PBEsol run on Ni3CoGe2Si2 (Pm), Ga(Ge) (6-fold site), doped with 12.5% gallium finished: a-axis length = 5.287 angstrom, unit cell dimension b = 3.237 angstrom, c-axis lattice parameter = 5.769 angstrom, avg. dopant–NN distance (6 neighbors) = 2.398 angstrom, change in average atomic volume = -0.079 %
PBE+D3(BJ) run on TiSSe (P-6m2), Sb(Se), substitution level 1/8 finished: a-axis length = 3.390 angstrom, c-axis lattice parameter = 12.09 angstrom, avg. dopant–NN distance (3 neighbors) = 2.569 angstrom, change in average atomic volume = 2.053 %
r2SCAN run on bismuth oxytelluride (I4/mmm) finished: a-axis length = 3.992 angstrom, c-axis lattice parameter = 12.79 angstrom; vs lab value: a = 3.98, c = 12.7 Å (tetragonal layered)
PBE run on BaIn4Si3 (P4/mmm), Ge substituting for Si (8-fold site), 16.7% Ge finished: a-axis length = 4.738 angstrom, c-axis lattice parameter = 9.510 angstrom, avg. dopant–NN distance (8 neighbors) = 3.004 angstrom, change in average atomic volume = 1.121 %